When Al4P3As (No. 121) (+0.5% biaxial strain in the (001) plane) is calculated with rSCAN, the mean atomic volume is 21.2 Å^3/atom. When InGa5P4 (No. 160) is calculated with SevenNet-0 (machine-learned potential), the mean atomic volume is 22.2 Å^3/atom. When HfC (No. 194) is calculated with revPBE, the mean atomic volume is 15.1 Å^3/atom. We ran PBE on PbSb2O6-type SrSb2O6 (-3.6% biaxial strain in the (0001) plane) and found that its mean atomic volume is 14.5 Å^3/atom. As measured, unstrained SrSb2O6 (P-31m) has a volume of 14.35 Å³/atom (294 K, diffraction). When Cu2GeSiO6 (R3) is calculated with PBEsol, the mean atomic volume is 9.3 Å^3/atom. When InAlSb2 (No. 8) (+1% uniaxial strain along [010]) is calculated with PBEsol, the mean atomic volume is 25.4 Å^3/atom. We ran RPBE on Pt2Si3 (No. 194) (+1.6% biaxial strain in the (0001) plane) and found that its mean atomic volume is 16.8 Å^3/atom. We ran MACE-MPA-0 (machine-learned potential) on GaAl3P3As (No. 160) (+2.4% uniaxial strain along [0001]) and found that its mean atomic volume is 21.6 Å^3/atom. When rutile NbO2 (No. 136) (at 2 GPa) is calculated with r2SCAN, the mean atomic volume is 11.7 Å^3/atom. Measurements on NbO2 (I41/a) at ambient pressure find a volume of 11.71 Å³/atom (diffraction). When HfZr3Se8 (P-3m1) (+1% biaxial strain in the (0001) plane) is calculated with LDA, the mean atomic volume is 24.0 Å^3/atom. We ran PET-OMat-S (machine-learned potential) on ScGa2PO7 (No. 8) and found that its mean atomic volume is 12.2 Å^3/atom. We ran PET-OMat-S (machine-learned potential) on PtNiSi2 (Pmn21) (-1.6% biaxial strain in the (001) plane) and found that its mean atomic volume is 13.6 Å^3/atom.